Simulation summary

With PBEsol, we obtain for Zn3Te2O (Cmc21, orthorhombic) (remark: doubtful) a static dielectric constant of 14.3.

Calculations on SrRuO3 (I4/mcm) (-1% uniaxial strain along [001]) with mBEEF yield an average volume per atom of 12.2 Å^3/atom. In the lab, unstrained SrRuO3 (Pnma) shows a volume of 12.08 Å³/atom (diffraction).

Calculations on BeInAlTeSe3 (P1, triclinic) (under 6 GPa) with r2SCAN yield a static dielectric constant of 9.5.

Calculations on KTlS (P3m1, trigonal) with r2SCAN yield an effective mass of electrons of 0.30 m_e.

Calculations on ZrAu2In (Pmmm) with HSE06 yield a theoretical E_gap of 0.00 eV.

Calculations on Sc2B (P-3m1, trigonal) with r2SCAN+D3(BJ) yield a theoretical E_gap of 0.00 eV.

Calculations on GaN (R3m) (+1.6% biaxial strain in the (0001) plane) with r2SCAN yield an average volume per atom of 11.7 Å^3/atom. Measurements on unstrained GaN (P63mc) find a volume of 11.52 Å³/atom (diffraction).

Calculations on YCo4Ga (F-43m) (-2% uniaxial strain along [001]) with PBEsol+DMFT yield a maximum dynamically screened moment of a d shell in the paramagnetic state of 0.665 μB, a largest instantaneous d-shell magnetic moment of 1.556 μB and a m*/m_band of 2.148.

Calculations on InScSeTe2 (R-3m, rhombohedral) (in the BiScSeTe2 lattice) with r2SCAN+rVV10 yield a lowest ω_opt(Γ) (< 0 if imaginary) of -40.71 cm-1.

With HSE06, we obtain for Ba3Sr (Cmmm) a lowest ω_opt(Γ) (< 0 if imaginary) of 16.88 cm-1.

Calculations on K2AgYI6 (R3) with GW (G0W0 from r2SCAN) yield a theoretical E_gap of 4.49 eV.

With rVV10, we obtain for Ge2BiSbTe5 (R3m, rhombohedral) a polycrystalline shear modulus in the Voigt-Reuss-Hill approximation of 14.50 GPa, an aggregate Young's modulus Y (VRH) of 37.71 GPa, a c11 of 63.11 GPa, a c12 of 22.38 GPa, a c13 of 19.10 GPa and a c33 of 41.89 GPa.

Calculations on Ga4As2BiP (I-4) (+1.6% biaxial strain in the (110) plane) with vdW-DF2 yield a lowest ω_opt(Γ) (< 0 if imaginary) of 54.50 cm-1.

Calculations on HfZr2TiO8 (Cmm2, orthorhombic) with SCAN (remark: doubtful: it includes the strain energy of another functional's geometry) yield a formation energy from the elements of -3.70 eV per atom.

With PBEsol, we obtain for MgZnO2 (P-4m2, tetragonal) a lattice parameter a of 3.252 Å, a c of 4.482 Å, a D_calc of 4.264 g cm⁻³ and a mean NN distance of 1.971 Å.

Calculations on ZrTi3Pd2 (Amm2, orthorhombic) with HSE06 yield an average volume per atom of 16.9 Å^3/atom.

Calculations on MoBr6 (R-3) (at 4 GPa) with PBEsol+DMFT yield a maximum dynamically screened moment of a d shell in the paramagnetic state of 0.026 μB, a largest instantaneous d-shell magnetic moment of 1.777 μB and a m*/m_band of 1.087.

Calculations on 3R-WS2 (R3m, rhombohedral) (biaxially strained by +2.4% in the (0001) plane, cell otherwise fixed) with r2SCAN+D3(BJ) yield a strain energy per atom of 19.29 meV atom⁻¹ and an average in-plane stress (tensile positive) of 6.961 GPa.

With OFR2, we obtain for LiIn3P2Se2 (P-4m2, tetragonal) a harmonic average of the effective mass of holes over crystal directions of 0.287 m_e.

With PET-OMat-S (machine-learned potential), we obtain for Ga4AlAs2Bi3 (Imm2, orthorhombic) a bulk modulus B of 42 GPa.

Calculations on Sc2As (P-62m, hexagonal) with PBEsol (remark: doubtful: the average over energy may be far from the value at the Fermi level itself, and can even change the other way) yield a N(E) within ~0.2 eV of EF of 1.241 states/eV per atom.

With HISS, we obtain for ZrTi2CuCd2 (I4/mmm, tetragonal) (remark: doubtful: it relaxed to a cell whose proportions differ from the given one's by over 8%) a net magnetization of 0.54 μB per atom.

Calculations on Ca2MgNi2 (Immm, orthorhombic) with vdW-DF-cx yield a N(E) within ~0.2 eV of EF of 0.489 states/eV per atom.

With HSE06, we obtain for InAlPAs (R3m) a theoretical direct band gap of 2.046 eV.